DFT results

Within rVV10, C$_{17}$H$_{22}$B$_{10}$ [P$\bar{1}$] is found to have a cell length b of 11.65 Å, a calculated density of 1.258 g/cm^3, an average nearest-neighbor distance of 1.171 Å, a distance from boron to the closest atom in its first coordination shell of 1.181 Å and a longest B–X distance (X = first-shell neighbor) of 1.191 Å. In experiments on it, a = 6.971, b = 11.76, c = 12.98 Å (single crystal, 293 K, single-crystal X-ray diffraction, on the paper's own axes).

C$_{6}$H$_{8}$N$_{2}$O$_{4}$S [P2$_{1}$/m] was studied in HSE06+D3 (remark: doubtful: two programs disagree under rVV10), where its cell length b equals 6.486 Å.

Within rVV10, AlNF [C2/m] (remark: doubtful) is found to have a cell length b of 5.603 Å and a lattice parameter c of 9.389 Å.

Within rVV10, C$_{20}$H$_{28}$Br$_{2}$O$_{4}$ [P2$_{1}$/c] is found to have a cell length b of 13.87 Å, a lattice parameter c of 11.19 Å, a calculated density of 1.611 g/cm^3, an average nearest-neighbor distance of 1.203 Å and a conventional unit-cell parameter β of 110.6 °.

the barium silver fluoride BaAgF$_{6}$ [C2/m] was studied in DFT (PBEsol), where its cell length b equals 7.655 Å, its lattice parameter c equals 4.820 Å, its calculated density equals 5.052 g/cm^3, its average nearest-neighbor distance equals 2.068 Å and its conventional unit-cell parameter β equals 103.4 °.

SbNS2F6 [C2/m] was studied in HSE06+D3 (remark: doubtful: two programs disagree under rev-vdW-DF2), where its cell length b equals 6.791 Å, its distance from nitrogen to the closest atom in its first coordination shell equals 1.474 Å and its longest N–X distance (X = first-shell neighbor) equals 1.474 Å. Experiment gives it a = 9.74, b = 6.644, c = 5.334 Å (single crystal, 183.2 K, single-crystal X-ray diffraction, on the paper's own axes).

Within HSE06+D3, C$_{4}$H$_{3}$N$_{3}$ [Pc] (remark: doubtful: two programs disagree under rVV10) is found to have a cell length b of 3.809 Å. In the lab, C4H3N3 (Pc) shows a = 5.723, b = 3.696, c = 10.244 Å (158 K, on the paper's own axes).

Within DFT (PBEsol), Au$_{2}$HgGeS$_{3}$Se [Cm] (remark: doubtful) is found to have a cell length b of 7.910 Å, a lattice parameter c of 6.862 Å and an average Au-site bond length (4 nearest neighbors) of 2.577 Å.

Within r²SCAN+D3(BJ), C$_{2}$N$_{2}$O$_{6}$S$_{2}$ [C2/c] (remark: doubtful) is found to have a cell length b of 7.857 Å and a lattice parameter c of 11.62 Å.

Within HSE06 hybrid DFT, the barium calcium mercury arsenide BaCaHgAs$_{2}$ [Cmc2$_{1}$] (remark: doubtful: two programs disagree under PBEsol) is found to have a cell length b of 17.80 Å.

Within rev-vdW-DF2, AsFI2 [Cm] (remark: doubtful) is found to have a cell length b of 13.77 Å.

CO2 [Pnma] (at 2 GPa) was studied in HSE06+D3, where its cell length b equals 4.986 Å, its lattice parameter c equals 3.570 Å, its calculated density equals 1.882 g/cm^3, its average nearest-neighbor distance equals 1.161 Å, its distance from oxygen to the closest atom in its first coordination shell equals 1.161 Å and its longest O–X distance (X = first-shell neighbor) equals 1.161 Å. Experiment gives CO2 (solid, Pa-3) at ambient pressure a density of 1.565 g/cm³ (193 K).